Computed values

1. monoclinic AgGeSbSe₃(132̄) [No. 9]: DFT-r2SCAN (remark: perhaps lowered by a distortion) surface energy γ 0.27 J/m²
2. monoclinic BiInLaSb [No. 11], spin-orbit: if heavy: the Boltzmann equation for a metal (r²SCAN, scaled by Ziman's formula, with PBEsol's spin-orbit correction) r2SCAN Ziman electron-phonon resistivity at 77 K, SOC-corrected where applicable 9.01 μΩ-cm
3. tetragonal AsSiTi [No. 129], spin-orbit: if heavy: DFT-r2SCAN electrical resistivity due to phonon scattering at 300 K in the direction of highest conductivity (r²SCAN plus any spin-orbit coupling correction) 16.45 μΩ-cm, resistivity along the most resistive direction divided by that along the least resistive (r²SCAN, any spin-orbit correction included) 4.66, r2SCAN Ziman electron-phonon resistivity at 77 K, SOC-corrected where applicable 2.58 μΩ-cm, temperature coefficient of the phonon-limited resistivity at 300 K (r2SCAN, with any spin-orbit correction) 0.389 % per K, electron momentum relaxation time at 300 K (Drude model) 10.1 fs, ħω_p (r²SCAN) 4.66 eV
4. hexagonal CuSc₂Si₃ [No. 187], spin-orbit: if heavy: isotropic Eliashberg theory in r²SCAN superconducting critical temperature Tc from the isotropic Eliashberg equations 0.4 K
5. orthorhombic Bi₂S₁₂Ta₃V₃ [No. 38]: DFT-HSE06 ΔEf -1.04 eV per atom
6. hexagonal NdInO₃ (neodymium indate) [No. 185]: DFT-HSE06 (remark: 4f levels left out) calculated bandgap 3.60 eV; vs lab value: NdInO3 (Pnma): optical gap = 4.13 eV (powder, diffuse reflectance)
7. hexagonal In₃Y₃Zr₂ [No. 193]: a learned potential, on a structure that the potential relaxed and DFT didn't volume of the MLFF-optimized structure without DFT optimization 25.73 A^3/atom, ΔEf with both energy and relaxation from an ML potential instead of DFT -0.441 eV per atom, energy relative to competing phases from a machine-learning potential, on a geometry optimized with the potential but not with DFT 39 meV atom⁻¹
8. CaSnO3 [R-3]: DFT-HSE06 calculated bandgap 4.80 eV; vs lab value: band gap = 4.4 eV (powder, optical absorption)
9. monoclinic Al₂O₇Si₂ [No. 14], temperature: 300: Boltzmann equation in r²SCAN mean κ_lat at T = 300 K obtained by solving the phonon Boltzmann equation with r2SCAN force constants 18.98 W/(m K), r2SCAN phonon thermal conductivity κph in the direction of poorest heat conduction at 300 K 16.8 W/(m K), highest-to-lowest directional ratio of lattice thermal conductivity κl at 300 K obtained by solving the BTE with r2SCAN force constants 1.27, average phonon linewidth-to-frequency ratio at 300 K from the Boltzmann transport equation with r2SCAN 0.97 %, proportion of κL due to wave-like phonon tunnelling at 300 K (Boltzmann equation, r2SCAN) 2.72 %
10. NaAuGe2Cl6 [Pa-3]: DFT-r2SCAN calculated smallest direct gap 3.76 eV
11. chalcopyrite BeCN₂(110): r²SCAN+rVV10 surface energy γ 2.12 J/m²
12. rhombohedral BiTe₃Zr [No. 160]: r²SCAN+D3 bulk modulus B0 36 GPa
13. MgCdZn2As4 [P21]: HSE06, on the structure from r²SCAN, of the electrons alone, at long wavelengths HSE06-calculated refractive-index anisotropy Δn 0.273, index of refraction calculated with HSE06 3.748
14. monoclinic O₈TlV₃ [No. 11], temperature: 300, mass of: Tl, mass: 132.9: Boltzmann equation in r²SCAN+U, with Tl's mass set to 132.9 κl,avg (300 K, BTE, r2SCAN+U, mass of one element modified) 1.10 W/(m K), maximum directional κ_lat at T = 300 K from the phonon BTE with r²SCAN+U force constants and an artificial mass for one element 1.43 W/(m K), smallest principal value of the lattice thermal conductivity tensor at 300 K from the Boltzmann transport equation with r²SCAN+U and a modified mass for one element 0.49 W/(m K), max/min anisotropy of κ_lat at 300 K from the r2SCAN+U phonon BTE with mass substitution on one element 2.94, average isotopically pure lattice thermal conductivity at 300 K (BTE, r2SCAN+U, atomic mass of one element modified) 1.10 W/(m K), mean phonon Γ/ω at 300 K (r2SCAN+U BTE, atomic mass of one species altered) 3.73 %
15. sulvanite-type copper tantalum sulfide(311) [No. 215]: DFT-r2SCAN (remark: may be polar) surface energy γ 0.68 J/m²
16. tetragonal BeIn₂Te₄ [No. 82]: DFT-r2SCAN bulk modulus B0 32 GPa